Calculated properties

As measured, IrSi (Pnma) has a work function of 5.08 eV (photoemission in UHV). orthorhombic iridium monosilicide (1 0 0) (thickness t = 13.9 Å) was studied in r²SCAN+SOC, where its work function equals 5.07 eV.
A (110) film of KHg2 (about 9 Å thick, with Ag for the outermost Hg) was studied in r2SCAN, where its work function equals 2.95 eV.
Within PBE, η-AuSn₄ (1 1 0) (space group Ccce) (thickness t = 11.6 Å) is found to have a work function of 4.11 eV.
Measurements on NbC (Fm-3m) find a work function of 4.02 eV (298 K). Within LDA, the (001) surface of rock-salt NbC (space group Fm-3m) (4.5 Å film) is found to have a work function of 3.72 eV.
In the lab, the (111) surface of Ni (Fm-3m) shows a work function of 5.35 eV (fcc, (111) face). Within PW91, fcc nickel (1 1 1) (thickness t = 4.0 Å) is found to have a work function of 5.10 eV.
Experimentally, TiSi2 (Fddd) has a work function of 3.95 eV. Within PBEsol, C49 titanium disilicide (0 0 1) (thickness t = 10.7 Å) is found to have a work function of 4.47 eV.
Within PBE+D3(BJ), an atomically thin sheet of niobium disulphide (space group P6₃mc) (thickness of 3 layers) is found to have a work function of 5.37 eV.
Within LDA, Co₂Fe₃Pt (1 1 0) (space group P4/mmm) (thickness t = 5.9 Å) is found to have a work function of 4.92 eV.
Within PBEsol, CoNi (101̄0) (space group R3̄m) (thickness t = 4.2 Å) is found to have a work function of 4.78 eV.
Within RPBE, a (001) surface slab of manganese phosphide (roughly 9 Å in thickness, outermost P sites occupied by As) is found to have a work function of 4.69 eV.
Within AM05, CoFe₂Ni (1 1 0) (space group P4/mmm) (thickness t = 6.1 Å) (remark: doubtful: the cell's symmetry or starting geometry may have kept it from a lower structure) is found to have a work function of 4.61 eV.
C₂SiTa (112̄0) (space group R3m) (thickness t = 8.0 Å) was studied in r2SCAN, where its work function equals 4.15 eV.
The (110) surface of HfZrN2 (space group P4/mmm) (4.5 Å film) was studied in PW91, where its work function equals 2.78 eV.
Within PBE+D3(BJ), a sheet of MoPI (space group P63mc) (3 layers) (remark: doubtful) is found to have a work function of 5.20 eV.
B₂FeNi (0 1 0) (space group Pmn2₁) (thickness t = 10.2 Å) was studied in PBEsol (remark: doubtful), where its work function equals 4.51 eV.
Within PBE, CoScSi (0 1 0) (space group Pnma) (thickness t = 7.9 Å) is found to have a work function of 3.79 eV.